SiC (space group R-3m) was studied in PET-OMAD-S (machine-learned potential) (remark: without LO-TO splitting), where its highest-frequency Γ mode without LO–TO splitting equals 951 cm^-1. As measured, SiC (3C (zinc blende), F-43m) has a highest zone-centre phonon of 797.5 cm⁻¹ (292 K, FTIR reflectance).
zinc blende InP ((001)-plane biaxial strain: -1.5%) was studied in RPBE (remark: without LO-TO splitting), where its highest-frequency Γ mode without LO–TO splitting equals 282 cm^-1. Experimentally, unstrained InP (zinc blende (B3), F-43m) has a highest zone-centre phonon of 306.9 cm⁻¹ (confocal micro-Raman).
ordered Al1.5Ga0.5O3 (space group Cm) ((010)-plane biaxial strain: -4.5%) was studied in DFT (PBEsol) (remark: without LO-TO splitting), where its highest-frequency Γ mode without LO–TO splitting equals 878 cm^-1.
ordered Sn0.125Si0.375Ge0.5 (space group Amm2) was studied in CHGNet 0.3.0 (machine-learned potential) (remark: without LO-TO splitting), where its highest-frequency Γ mode without LO–TO splitting equals 271 cm^-1.
Within PET-OMat-S (machine-learned potential), Hf2CN (space group P4/mmm) (remark: without LO-TO splitting) is found to have a highest-frequency Γ mode without LO–TO splitting of 555 cm^-1.
Within DFT (PBEsol), CuAu-ordered AlInAs2 (space group P-4m2) (+0.8% uniaxial strain along [110]) (remark: without LO-TO splitting) is found to have a highest-frequency Γ mode without LO–TO splitting of 343 cm^-1.
zinc blende Si0.5Ge0.5 (+2% [111] uniaxial strain, lateral dimensions fixed) was studied in DFT-LDA (remark: without LO-TO splitting), where its highest-frequency Γ mode without LO–TO splitting equals 411 cm^-1. Experiment gives Si0.5Ge0.5 (diamond-type random alloy, Fd-3m) a highest zone-centre phonon of 490 cm⁻¹ (film, 300 K, Raman scattering).
Within PET-OMAD-S (machine-learned potential), an isolated sheet of ZrSSe (remark: without LO-TO splitting) is found to have a highest-frequency Γ mode without LO–TO splitting of 323 cm^-1.
Within r2SCAN meta-GGA, Pb3Hg3Zn2Se8 (space group Cmm2) (remark: without LO-TO splitting) is found to have a highest-frequency Γ mode without LO–TO splitting of 193 cm^-1.
Within MACE-MPA-0 (machine-learned potential), SnSi2C3 (space group P3m1) (remark: without LO-TO splitting) is found to have a highest-frequency Γ mode without LO–TO splitting of 801 cm^-1.
Within rev-vdW-DF2, TaW (space group Cmmm) (+2.4% biaxial strain in the (001) plane, other dimensions held) (remark: without LO-TO splitting) is found to have a highest-frequency Γ mode without LO–TO splitting of 175 cm^-1.
intermetallic NiCuAl (space group I4mm) was studied in PET-OMat-S (machine-learned potential) (remark: without LO-TO splitting), where its highest-frequency Γ mode without LO–TO splitting equals 302 cm^-1.